crystal, space group, case, theory, remark, result, measured
Pt5Se8Te2, P-3m1, "neutral Pt interstitial, 45-atom cell, from the pure elements", rVV10, -, E_form 1.34 eV, -
Cu2InAlS4, I-42m, "(100) surface, 10.8 Å film", HSE06 hybrid DFT, -, E_vac − E_CBM 3.70 eV, -
TaSn2S6, C2/m, "sheet, 1 layer", DFT-LDA, -, density of electronic states g(E) within roughly 0.2 eV on either side of the Fermi level 0.180 states/eV per atom, -
cuprite (Cu2O), -, "(311) surface, 6.4 Å film", HISS, -, calculated band gap 2.38 eV, "bulk Cu2O (cuprite, Pn-3m): band gap = 2.17 eV"
CdHg2Zn2Te5, I-4m2, -, HSE06 hybrid DFT, -, calculated band gap 0.91 eV, -
Sr2BeP2, Cmc2_1, "(100) surface, 5.9 Å film", DFT (PBEsol), -, specific surface energy 0.90 J m-2, -
Pb4SSe2Te, C2/m, "(001) surface, 21.3 Å film", DFT (PBEsol), -, E_vac − E_CBM 4.57 eV, -
Ni3Ti-type TiPt3, -, "tin substituting for titanium (Sn_Ti) (site 2 of 2), 1 in 8", HISS, "doubtful: the average over energy may be far from the value at the Fermi level itself, and can even change the other way", density of electronic states g(E) within roughly 0.4 eV on either side of the Fermi level 0.234 states/eV per atom, -